C3H10CdCl2O2S (Pna21): calculated and measured properties

Volume: expt.: 11.84 Å³/atom (150 K, diffraction) | calculated: r²SCAN+rVV10 11.55 Å³/atom